First-principles data

- calcite-type gallium borate (R-3c, #167): r²SCAN shear modulus 117 GPa, Young's modulus 297 GPa
- ZrVSi (P4/nmm, #129): r²SCAN relative energy of the half-Heusler form 612 meV per atom
- VRe2O9 (P4/ncc, #130): HSE06 calculated least direct gap 3.64 eV
- pyrochlore lanthanum hafnate (211): r²SCAN surface energy 1.85 J/m²
- Ti4GaC2 (R-3m, #166): r²SCAN shear modulus 90 GPa, Young's modulus 225 GPa
- Ti3HgC2 (P63/mmc, #194): r²SCAN calculated band gap 0.00 eV
- Ca2PF (P2/m, #10): r²SCAN net magnetic moment 0.00 μB per atom
- calcium nitride hydride (R-3m, #166): AFQMC on cohesion (with the RPA's size correction) cohesive energy by AFQMC 3.57 eV per atom, share of the cohesive energy that comes from correlation 41 %
- thortveitite-type manganese pyroarsenate: r2SCAN+U volume 12.7 Å³ per atom [experiment: volume = 12.57 Å³/atom (295 K, diffraction)]
- magnesium metaborate (Pbcn, #60): HSE06 calculated band gap 7.04 eV
- ZnO (F-43m): HSE06 calculated least direct gap 2.38 eV, density 5.66 g/cm³ [experiment: band gap = 3.27 eV (zinc blende); ZnO (zincite, P63mc): density = 5.6 g/cm³ (synthetic)]
- wurtzite GaAs (P63mc): r2SCAN+rVV10 net magnetic moment 0.00 μB per atom